Simulation summary

## Sr₁₀Ni₅O₁₉ (space group Immm)
r²SCAN results
remark: the magnetic order is undecided
maximum local magnetic moment: 0.74 μ_B
μ0M: 0.07 T
absolute DOS spin polarization at EF: 72 %
FM stabilisation energy against the most favourable competing order: 0.0 meV per magnetic atom

## PbV2O6 (space group C2/m)
GGA-PBEsol results
bulk modulus B: 26 GPa
observed: PbV2O6 (Pnma): bulk modulus = 86.1 GPa (synchrotron powder X-ray diffraction under pressure in neon)

## Hf₅As₄ (space group Cmce), (010) slab
r²SCAN results
WF: 3.65 eV

## MgNi₂O₃(O₂) (space group Cmcm), (041) slab
r²SCAN results
WF: 4.86 eV

## Rb₄MgBr₆ (space group R-3c)
HSE results
theoretical smallest valence-to-conduction band separation at the same k-point: 5.28 eV

## BaSrSn₂Se₃S (space group P2₁), (100) slab
r²SCAN results
ionization potential: 4.98 eV

## Ba₂MgO₃ (space group C2/c), (001) slab
band alignment in G0W0 (on r²SCAN's bands) results
G₀W₀ ionisation potential (IP): 6.01 eV
electron affinity χ at the G_0W_0 level: 0.26 eV

## Li₂MnSnO₄ (space group P4₁)
r²SCAN+U results
maximum local magnetic moment: 4.20 μ_B
μ0M: 0.00 T
FM stabilisation energy against the most favourable competing order: -32 meV per magnetic atom

## Hf₇Al₂C₅ (space group R-3m), (01-12) slab
r²SCAN results
γ_surf: 2.10 J m-2

## PaNiAs (space group P-6m2)
r²SCAN results
shear modulus of elasticity: 67 GPa
modulus of elasticity in tension: 176 GPa

## Ca3Sn2O7 (space group Cmc21)
HSE results
theoretical smallest valence-to-conduction band separation at the same k-point: 4.48 eV
theoretical band gap with SOC: 4.45 eV

## KCu₈Al₅ (space group I4/mcm)
a learned potential, on a structure that the potential relaxed and DFT didn't results
mean atomic volume of the structure optimised with a machine-learned potential and not with DFT: 14.93 Å^3/atom
ΔEf with both energy and relaxation from an ML potential instead of DFT: -0.108 eV/atom
MLP-predicted formation energy with respect to competing phases for a structure relaxed by the MLP only, without DFT: 80 meV/atom